[r²SCAN] V₃W₂Mo [P-3m1, no. 164]: calculated band gap Eg = 0.0 eV
[r2SCANh] ordered MgSn₀.₉₃₇₅Ge₀.₀₆₂₅P₂ [I-4, no. 82]: calculated band gap Eg = 2.3 eV
[r²SCAN] B1 LaS: calculated band gap Eg = 0.0 eV; vs expt.: band gap = 0 eV (a metal, no gap)
[r2SCANh] YRuO₃ [Pnma, no. 62]: calculated band gap Eg = 1.4 eV; vs expt.: band gap = 0.07 eV (temperature dependence of resistivity)
[HSE06] MgHgS2 [I-42d]: calculated band gap Eg = 2.3 eV
[r²SCAN] Sr8Pd23MoO32 [I-4m2]: calculated band gap Eg = 0.0 eV
[r2SCANh] Sr₁₆Rh₈Ta₇PO₄₈ [I4/m, no. 87]: calculated band gap Eg = 2.1 eV
[r2SCAN+rVV10] InMoO₄ [P2/c, no. 13]: calculated band gap Eg = 0.3 eV
[r2SCAN+rVV10] ordered In₀.₅Ga₀.₅Te₀.₅Se₀.₅ [P-6m2, no. 187]: calculated band gap Eg = 0.7 eV
[HSE06] VB₂O₄ [C2/c, no. 15]: calculated band gap Eg = 4.9 eV
[HSE06] InNb₃O₉ [P2₁, no. 4]: calculated band gap Eg = 4.3 eV
[HSE06] YAlSe₃ [Cmc2₁, no. 36]: calculated band gap Eg = 2.7 eV
[HSE06] AgMnF₄ [P2₁/c, no. 14]: calculated band gap Eg = 3.0 eV
[GW (G0W0@r2SCAN)] rock-salt BaO [Fm-3m], start: r²SCAN: calculated band gap Eg = 3.9 eV; vs expt.: band gap = 3.8 eV
[r²SCAN] Cu₃GeS₄ [I-42m, no. 121]: calculated band gap Eg = 0.0 eV
[HSE06] ZnIn2SnP4 [I-4]: calculated band gap Eg = 1.5 eV
[HSE06] Ba₂ZnS₃ [Pnma, no. 62]: calculated band gap Eg = 2.9 eV; vs expt.: band gap = 3.18 eV (powder, optical absorption spectrum)
[HSE06] inverse spinel Mg2SnO4 [Imma]: calculated band gap Eg = 4.5 eV
[HSE06] Ba₂Ti₃O₈ [C2/m, no. 12]: calculated band gap Eg = 4.3 eV
[HSE06] Ag₂PbP₂O₇ [P-1, no. 2]: calculated band gap Eg = 4.1 eV
[HSE06] Sr₃Lu₄O₉ [R3, no. 146]: calculated band gap Eg = 5.0 eV
[HSE06] CaAs [P-62m, no. 189]: calculated band gap Eg = 0.4 eV
[HSE06] La11BiGa20O48 [F222]: calculated band gap Eg = 4.2 eV
[HSE06] Na3Ca3AlSb4 [P63mc]: calculated band gap Eg = 1.0 eV